Formula & Symmetry & System & Theory & Computed energy band gap [eV] & lab value \\
\hline
In$_{2}$AlN$_{3}$ (indium aluminum nitride) & I$\bar{4}$m2 & - & PBEsol & 0.46 & - \\
TlSbF$_{6}$ & R$\bar{3}$m & - & r2SCAN & 4.92 & - \\
RhP$_{2}$ (rhodium phosphide) & P2$_{1}$/c & on the lattice of AgP2 & PBEsol & 0.00 & - \\
CdCl$_{2}$ (cadmium chloride) & P4$_{2}$/mnm & - & r2SCAN & 3.13 & CdCl2 (R-3m): band gap 6.4 eV (single crystal, near-normal-incidence reflectance) \\
AlNbO4 & P2/c & -1% biaxial strain in the (100) plane & evGW0@r²SCAN & 5.31 & - \\
TeSe$_{3}$O & P1 & -1% biaxial strain in the (010) plane & r2SCAN & 1.42 & - \\
intermetallic HfTaCu & P4/mmm & - & HSE06 & 0.00 & - \\
Li2HgBr4 & I-42m & at 0.5 GPa & M06 & 4.25 & - \\
intermetallic Ta$_{5}$Mo & Cmmm & - & LDA & 0.00 & - \\
ordered Zn$_{0.5}$Cd$_{0.5}$Te & P3m1 & - & HSE06 & 0.30 & - \\
YB$_{2}$ (yttrium boride) & Cmcm & - & N12 & 0.00 & YB2 (P6/mmm): band gap 0 eV (metallic, no gap) \\
InAl$_{5}$As$_{3}$P$_{3}$ & P3m1 & - & DD-r²SCANH & 1.53 & - \\
ordered Mg$_{0.5}$Cd$_{0.5}$S & I4$_{1}$/amd & - & B3PW91 & 2.16 & - \\
KMgRhCl$_{6}$ (potassium magnesium rhodium chloride) & P312 & - & LDA & 1.72 & - \\
intermetallic MnCo$_{5}$Pt$_{2}$ & I4/mmm & - & AM05 & 0.00 & - \\
Al$_{5}$C$_{3}$N & P6$_{3}$mc & -1% biaxial strain in the (0001) plane & Hartree-Fock & 7.94 & unstrained Al5C3N (alloy, P63/mmc): band gap 2.2 eV \\